Simulation summary

Formula & Space group & Case & Theory & Remark & Result & experimental value \\
\hline
ordered Ge₀.₂₅Si₀.₇₅ & No. 31 & - & PET-OMAD-S (machine-learned potential) & - & cell volume per atom 20.6 A^3/atom & - \\
Ge₂SSn₂Te₃ & No. 160 & (0001) plane strained biaxially by -1.5% & LDA & - & strain energy per atom 3.464 meV/atom; mean in-plane stress (negative in compression) -1.399 GPa & - \\
NaSrGaF₆ (sodium strontium gallium fluoride) & No. 149 & - & HSE06 & - & calculated min. direct gap 8.610 eV & - \\
Ba₂LaRuO₆ (barium lanthanum ruthenium oxide) & No. 148 & +2% [0001] uniaxial strain & HSE06 & not the ground state & cell volume per atom 15.6 A^3/atom & unstrained Ba2LaRuO6 (P-1): volume 15.59 Å³/atom (diffraction) \\
Pt4Au & C2/m & - & r2SCAN & - & near-Fermi-level density of states (DOS, window half-width ≈ 0.2 eV) 1.359 states/eV per atom & - \\
BO₂SeY & No. 36 & - & HSE06 & - & cell volume per atom 19.5 A^3/atom & - \\
GaFeN8 & P-1 & - & PBEsol+DMFT & - & largest persistent d-electron local moment in the paramagnet 0.160 μ_B; maximum instantaneous local moment of a d shell 1.337 μ_B; quasi-particle mass in units of the bare band mass 1.150 & - \\
NbS₂Se₂Sn & No. 164 & (0001) plane strained biaxially by +1.2% & LDA & - & cell volume per atom 21.3 A^3/atom & - \\
BaSrSn₂N₄ (barium strontium tin nitride) & No. 82 & +1% [110] uniaxial strain & PET-MAD-S 1.6 (machine-learned potential) & - & strain energy per atom 0.077 meV/atom; uniaxial tensile stress (negative in compression) 0.205 GPa & - \\
FeVF₆ (iron vanadium fluoride) & No. 225 & using the FeNbF₆ cell parameters & LDA+U & doubtful: the cells may be in different spin or electronic states, so their differences needn't come from the stated change & near-Fermi-level density of states (DOS, window half-width ≈ 0.2 eV) 1.553 states/eV per atom; spin polarization near the Fermi level 28.50 % & - \\
HISTi & No. 160 & - & RPA@r2SCAN & - & ΔHf -0.87 eV per atom & - \\
Rh2AlSi2 & P-3m1 & - & HISS & without LO-TO splitting & top zone-centre optical mode 395 cm^-1 & - \\
Ti6In2O & Fm-3m & - & TPSSh & doubtful & calculated min. direct gap 0.501 eV & - \\
LiGaSSe & I212121 & -3% biaxial strain in the (010) plane, other dimensions held & r2SCAN & - & strain energy per atom 12.89 meV/atom; mean in-plane stress (negative in compression) -3.402 GPa & - \\
BiGa₃Se₄Te₂ & No. 8 & - & LDA & - & ΔHf -0.33 eV per atom & - \\
Zr₅TaAl₃C₃ (zirconium tantalum aluminum carbide) & No. 8 & - & PBEsol & - & cell volume per atom 16.4 A^3/atom & - \\